First-principles data

When Sn2Pt2Y (I4/mmm, #139) is calculated with PBEsol, the density of states within about 0.2 eV of the Fermi energy is 0.509 states/eV per atom.
We ran PBEsol on CuMnZr4 (P4/mmm, #123) and found that its density of states within about 0.2 eV of the Fermi energy is 1.163 states/eV per atom.
When AsTe (Fm-3m, #225) (uniaxial strain ε = -0.5% along [001]) is calculated with r2SCAN+D3(BJ), the density of states within about 0.2 eV of the Fermi energy is 0.465 states/eV per atom, the avg. Fermi velocity v_F is 16.13 10⁵ m/s, the ΔE vs. the undeformed cell is 0.281 meV/atom and the axial stress under uniaxial loading (tensile positive) is -0.720 GPa.
We ran PBEsol on Ni2In3 (P-3m1) and found that its density of states within about 0.2 eV of the Fermi energy is 0.334 states/eV per atom.
When FeNi (P42/mmc, #131) (input space group Pmmm, No. 47) is calculated with PBEsol, the density of states within about 0.2 eV of the Fermi energy is 0.754 states/eV per atom, the spin polarization around the Fermi energy is -42.04 %, the max. atomic spin moment m_s is 2.644 μB and the energy relative to the P42/mmc phase is 0.31 meV/atom. In the lab, Fe0.5Ni0.5 (alloy, Fm-3m) shows an ordered moment of 2.54 μB (single crystal, for Fe, 300 K, disordered, neutron scattering).
When Cu2Ni3Sn2 (Cm) (+3% shear strain between [100] and [010]) is calculated with HSE06, the density of states within about 0.2 eV of the Fermi energy is 0.442 states/eV per atom, the ΔE vs. the undeformed cell is 0.815 meV/atom and the σ_shear is 0.569 GPa.
When Mo7Mn (P4/mmm, #123) is calculated with v2-sregTM, the density of states within about 0.2 eV of the Fermi energy is 0.775 states/eV per atom and the spin polarization around the Fermi energy is 29.75 %.
When Pd4Al (I4/m) (on the lattice of Ni4Al) is calculated with PBEsol, the density of states within about 0.2 eV of the Fermi energy is 0.467 states/eV per atom.
When AgCu2Ga5 (Cm) (on the lattice of AgCu2Al5) is calculated with SOGGA, the density of states within about 0.2 eV of the Fermi energy is 0.308 states/eV per atom.
When CrCu2Br6 (R3, #146) (constrained to the Cu2CrCl6 lattice) is calculated with r2SCAN+rVV10, the density of states within about 0.2 eV of the Fermi energy is 0.468 states/eV per atom, the spin polarization around the Fermi energy is -74.38 % and the max. atomic spin moment m_s is 2.995 μB.
When Li3SbS4 (I4/mmm, #139) (under an applied pressure of 1.5 GPa) is calculated with HSE06 (remark: doubtful: the average over energy may be far from the value at the Fermi level itself, and can even change the other way), the density of states within about 0.2 eV of the Fermi energy is 0.222 states/eV per atom.
We ran r2SCAN on SnPd3 (P63/mmc, #194) and found that its density of states within about 0.2 eV of the Fermi energy is 0.329 states/eV per atom.
We ran optB88-vdW on PtRh3Ca2 (R-3m, #166) (under an applied pressure of 2.5 GPa) and found that its density of states within about 0.2 eV of the Fermi energy is 0.796 states/eV per atom.
We ran r2SCAN on TiZr2C2 (Immm) and found that its density of states within about 0.2 eV of the Fermi energy is 0.498 states/eV per atom.
When Rh2MoTaTi2 (P4mm, #99) (constrained to the Ti2TaMoCu2 lattice) is calculated with HSE12s, the density of states within about 0.2 eV of the Fermi energy is 0.689 states/eV per atom.
When VNiLa2O6 (R-3, #148) is calculated with MVS, the density of states within about 0.2 eV of the Fermi energy is 0.540 states/eV per atom, the spin polarization around the Fermi energy is -100 % and the max. atomic spin moment m_s is 1.626 μB.
We ran HISS+SOC on Hf2Ge (I4/mcm, #140) (-1.6% biaxial strain parallel to (110)) and found that its density of states within about 0.2 eV of the Fermi energy is 0.318 states/eV per atom.
We ran PBEsol on Sn4Zn2Ba3 (C2/m, #12) (+1% biaxial strain parallel to (001)) and found that its density of states within about 0.2 eV of the Fermi energy is 0.294 states/eV per atom, its ΔE vs. the undeformed cell is 1.754 meV/atom and its avg. in-plane stress (+ = tension) is 0.891 GPa.
When Sn6Si3C (I-4m2, #119) (under an applied pressure of 1 GPa) is calculated with LAK (remark: doubtful), the density of states within about 0.2 eV of the Fermi energy is 0.181 states/eV per atom.
When V2U (Fd-3m, #227) (uniaxial strain ε = +1.5% along [001]) is calculated with r2SCAN+SOC, the density of states within about 0.2 eV of the Fermi energy is 1.795 states/eV per atom, the ΔE vs. the undeformed cell is 1.950 meV/atom and the axial stress under uniaxial loading (tensile positive) is 2.518 GPa.
When hexagonal close-packed Ni is calculated with r2SCAN, the density of states within about 0.2 eV of the Fermi energy is 1.521 states/eV per atom, the avg. Fermi velocity v_F is 2.572 10⁵ m/s, the spin polarization around the Fermi energy is -80.94 % and the max. atomic spin moment m_s is 0.747 μB. In the lab, Ni (fcc, Fm-3m) shows an ordered moment of 0.6 μB (for Ni, 0 K, neutron diffraction).
We ran LDA (VWN) on AlB2-type CrB2 (P6/mmm, #191) (+3% (0001) biaxial strain, out-of-plane dimension fixed) and found that its density of states within about 0.2 eV of the Fermi energy is 0.947 states/eV per atom, its avg. Fermi velocity v_F is 2.513 10⁵ m/s, its spin polarization around the Fermi energy is 51.56 % and its max. atomic spin moment m_s is 0.484 μB. As measured, unstrained CrB2 (hexagonal C32 (AlB2-type), P6/mmm) has an ordered moment of 0.5 μB (single crystal, for Cr, neutron scattering).
We ran r2SCAN+D3(BJ) on ZrTiSe2Te2 (C2/m, #12) (constrained to the HfZrSe2Te2 lattice) and found that its density of states within about 0.2 eV of the Fermi energy is 0.203 states/eV per atom.
We ran LDA on Ni4PtSr (P-6m2, #187) and found that its density of states within about 0.2 eV of the Fermi energy is 1.462 states/eV per atom, its spin polarization around the Fermi energy is -15.25 % and its max. atomic spin moment m_s is 0.209 μB.
When ZnNi8 (I4/mmm, #139) (uniaxial strain ε = -1% along [110]) is calculated with PBEsol, the density of states within about 0.2 eV of the Fermi energy is 1.551 states/eV per atom, the spin polarization around the Fermi energy is -69.02 %, the max. atomic spin moment m_s is 0.508 μB, the ΔE vs. the undeformed cell is 0.507 meV/atom and the axial stress under uniaxial loading (tensile positive) is -1.544 GPa.
When Al4AgPt2Co (Pmmm, #47) is calculated with LDA, the density of states within about 0.2 eV of the Fermi energy is 0.471 states/eV per atom, the spin polarization around the Fermi energy is -11.61 % and the max. atomic spin moment m_s is 0.368 μB.
We ran LDA on Al4IrRh3 (P4/mmm, #123) (+2% biaxial strain parallel to (110)) and found that its density of states within about 0.2 eV of the Fermi energy is 0.349 states/eV per atom.
We ran MS-B86bl on Ga2In (I4/mmm, #139) (+3% strain along the [100] axis, no transverse cell relaxation) (remark: doubtful: the k-mesh, or the interpolation on it, may be too coarse) and found that its density of states within about 0.2 eV of the Fermi energy is 0.380 states/eV per atom and its avg. Fermi velocity v_F is 11.88 10⁵ m/s.
When CoRu3NbTa3 (Amm2, #38) (+3% shear deformation between [100] and [001]) is calculated with PBEsol (remark: doubtful: the average over energy may be far from the value at the Fermi level itself, and can even change the other way), the density of states within about 0.2 eV of the Fermi energy is 0.927 states/eV per atom.
We ran rev-vdW-DF2 on GeSe (P63/mmc) (at 2 GPa) and found that its density of states within about 0.2 eV of the Fermi energy is 0.172 states/eV per atom, its avg. Fermi velocity v_F is 6.364 10⁵ m/s, its Voigt–Reuss–Hill shear modulus is 32.74 GPa, its isotropic Young's modulus in the Voigt–Reuss–Hill (VRH) scheme is 83.81 GPa, its enthalpy relative to the rock-salt phase is 79.41 meV/atom and its Poisson's ratio from the Hill-averaged bulk and shear moduli is 0.280.
We ran PBEsol on GaMn2AgTe4 (I-42m, #121) (remark: not the ground state) and found that its density of states within about 0.2 eV of the Fermi energy is 0.201 states/eV per atom, its spin polarization around the Fermi energy is -12.57 % and its max. atomic spin moment m_s is 4.166 μB.
We ran r2SCAN on Al2Co (Fm-3m, #225) and found that its density of states within about 0.2 eV of the Fermi energy is 0.604 states/eV per atom, its avg. Fermi velocity v_F is 5.881 10⁵ m/s, its Voigt–Reuss–Hill shear modulus is 55.31 GPa, its isotropic Young's modulus in the Voigt–Reuss–Hill (VRH) scheme is 144.9 GPa, its C11 is 207.8 GPa and its C12 is 86.32 GPa.